DFT results

formula  space group  case  functional  remark  volume [Å³ per atom]  lab value
B2 NiAl  -  -  CHGNet 0.3.0 (machine-learned potential)  -  12.0  volume = 11.96 Å³/atom (diffraction)
Ti2NbVO8  Cmm2  +3.6% uniaxial strain along [010]  PBE  -  11.2  -
ZrSi3O8  No. 156  -  rigid-ion Morse (force field)  -  20.5  -
ordered Hf0.25Ti0.75O2  No. 8  +1.2% biaxial strain in the (010) plane  PBEsol  -  12.7  -
NbTiN2  No. 12  -  PET-OMAD-S (machine-learned potential)  -  9.9  -
FeMnLa2O6  No. 225  -  PBE  doubtful  11.8  -
BiSb3Se2Te4  No. 44  at 1 GPa  PBEsol  -  28.7  -
rutile germanium(IV) oxide  -  +1.5% biaxial strain in the (001) plane  PBEsol+D3(BJ)  -  9.6  unstrained GeO2 (P42/mnm): volume = 9.21 Å³/atom (diffraction)
Ge3C  P-4m2  -  GFN1-xTB (tight binding)  -  18.3  -
Nb3AsP2  No. 8  Cm order with 25% unlike pairs  PBE  -  16.7  -
MoAs (molybdenum monoarsenide)  No. 194  -  PET-OMat-S (machine-learned potential)  -  16.3  -
ScGaN2  P4/mmm  at 6 GPa  PBEsol  -  10.3  -
paraelectric lithium metatantalate  -  -2% uniaxial strain along [0001]  CHGNet 0.3.0 (machine-learned potential)  -  10.9  unstrained LiTaO3 (R3c): volume = 10.57 Å³/atom (293 K, diffraction)
CsLiWO4 (lithium cesium tungstate)  No. 82  -  r2SCAN  -  20.7  -
PdSeS  No. 29  -1.5% uniaxial strain along [010]  rev-vdW-DF2  -  20.0  -
vacancy-ordered double perovskite cesium chlorostannate  -  -  PET-OMat-S (machine-learned potential)  -  34.6  volume = 30.78 Å³/atom (diffraction)
Sc6InN7  R-3m  -  PBEsol  -  11.4  -
ordered Sn0.2Si0.8C  No. 160  -0.5% biaxial strain in the (0001) plane  GFN1-xTB (tight binding)  -  11.6  -
AlGa2N3  Imm2  +0.5% biaxial strain in the (001) plane  PBEsol  -  11.1  -
KCaI3  P4/mbm  -  PBE  -  44.5  -
ordered Sn0.5Si0.5O2  No. 5  -  MACE-MPA-0+D3(BJ) (machine-learned potential)  -  17.7  -
CsMgF3 (caesium magnesium fluoride)  No. 221  -  PBEsol  -  14.6  -
Ba2LaCu3O7 (LaBCO)  No. 47  -1% biaxial strain in the (001) plane  r2SCAN  -  13.6  -
HfSiC2  No. 160  +1% biaxial strain in the (0001) plane  PBEsol  -  13.2  -
Ru (elemental ruthenium)  -  at 8 GPa  GFN1-xTB (tight binding)  -  13.6  Ru (P63/mmc) at ambient pressure: volume = 13.57 Å³/atom (diffraction)
AuSb4  No. 68  -  r2SCAN  -  27.6  -
GaB3As3Sb  Pmm2  -  MACE-MPA-0 (machine-learned potential)  -  17.2  -
cubic perovskite barium zirconium oxide  -  +1.2% uniaxial strain along [111]  LDA  -  14.4  unstrained BaZrO3 (Pm-3m): volume = 14.73 Å³/atom (diffraction)
cubic rubidium triiodoplumbate  No. 221  -  r2SCAN  -  50.8  -
CaSnTi2O6  Pmm2  -  MACE-MPA-0 (machine-learned potential)  -  14.0  -
P2Pb2O7  Fd-3m  -  PBE  -  11.6  P2Pb2O7 (P-1): volume = 13.86 Å³/atom (diffraction)
ordered Al0.5Ga0.5N  No. 156  -1% uniaxial strain along [1-100]  PBE  -  11.1  -